## Sb1 Tl3 (Pm-3m, cubic)
r²SCAN results
V/N: 30.4 Å³/atom

## Rb1 S1 Sb1 Se1 (Cc, monoclinic)
r²SCAN+rVV10 results
V/N: 33.5 Å³/atom

## magnesium thioaluminate (R-3m, rhombohedral)
r²SCAN results
V/N: 21.1 Å³/atom
experiment: MgAl2S4 (Pnma): volume = 19.10 Å³/atom (diffraction)

## Gd1 H3 Ni1 (Cmcm, orthorhombic)
r²SCAN results
V/N: 9.6 Å³/atom

## Sr2CdBr2Cl4 (C2)
r²SCAN+D3 results
V/N: 29.5 Å³/atom

## LiIn2 (Cmcm)
r²SCAN results
V/N: 22.9 Å³/atom

## Al5 Ni2 Zr1 (I4/mmm, tetragonal)
r²SCAN results
V/N: 14.5 Å³/atom

## Ba3 Cl8 Pb1 (I4/mmm, tetragonal)
r²SCAN+rVV10 results
V/N: 31.2 Å³/atom